- 3C-carborundum (#216): PBEsol volume 10.4 Å³ per atom [measured: volume = 10.35 Å³/atom (diffraction)]
- trigonal Cd1 Se3 Te3 Zn5 (#157): PBEsol volume 26.0 Å³ per atom
- γ-caesium lead triiodide (#62): PET-OMAD-S (machine-learned potential) volume 43.5 Å³ per atom [measured: volume = 44.51 Å³/atom (295 K, diffraction)]
- trigonal Cd1 S6 Zn5 (#157): SevenNet-0 (machine-learned potential) volume 21.1 Å³ per atom
- TaNbW2CN3 (P4mm): LDA volume 10.2 Å³ per atom
- monoclinic Hf1 Pt1 S4 (#10): PBE+D3(BJ) volume 19.8 Å³ per atom
- tetragonal Mg1 S2 Zn1 (#115): PBE+D3 volume 21.1 Å³ per atom
- tetragonal Ba1 Ca1 Hf2 O6 (#121): LDA volume 13.2 Å³ per atom
- Mg2SiGeO6 (R3): revPBE+D3 volume 9.5 Å³ per atom
- rhombohedral C3 Ge2 Si4 Sn1 (#160): PBE volume 15.7 Å³ per atom
- trigonal Mg2 N2 Sr1 (#164): PBE volume 14.7 Å³ per atom
- monoclinic N5 Sc4 Y1 (#12): MACE-MPA-0 (machine-learned potential) volume 12.2 Å³ per atom
- 2H-cadmium diiodide: PBE+D3(BJ) volume 35.4 Å³ per atom [measured: CdI2 (P3m1): volume = 35.48 Å³/atom (diffraction)]
- monoclinic gallium sesquioxide: MACE-MPA-0+D3(BJ) (machine-learned potential) volume 10.7 Å³ per atom [measured: volume = 10.44 Å³/atom (273 K, diffraction)]
- cubic Au7 W1 (#229): PBE volume 17.7 Å³ per atom
- rock-salt caesium fluoride (#225): PBE+D3(BJ) volume 27.7 Å³ per atom [measured: volume = 27.11 Å³/atom (diffraction)]
- Cu2InGaO4 (P-3m1): revPBE+D3(BJ)+U volume 12.5 Å³ per atom
- orthorhombic boron monophosphide (#42): LDA volume 15.9 Å³ per atom [measured: BP (F-43m): volume = 11.68 Å³/atom (diffraction)]
- tetragonal copper monoxide (#131): PET-OMAD-S (machine-learned potential) volume 10.7 Å³ per atom [measured: CuO (C2/c): volume = 10.13 Å³/atom (diffraction)]
- monoclinic Al1 N4 Sc3 (#11): PET-MAD-S 1.6 (machine-learned potential) volume 10.5 Å³ per atom
- trigonal S1 Se1 Zr1 (#156): rev-vdW-DF2 volume 23.9 Å³ per atom
- monoclinic Bi1 Br1 Cd1 O2 (#11): PBEsol volume 19.9 Å³ per atom
- cubic elemental manganese (#225): PET-MAD-S 1.6 (machine-learned potential) volume 10.5 Å³ per atom [measured: Mn (I-43m): volume = 12.21 Å³/atom (298 K, diffraction)]
- tetragonal yttrium nickel borocarbide (#139): PBEsol volume 10.6 Å³ per atom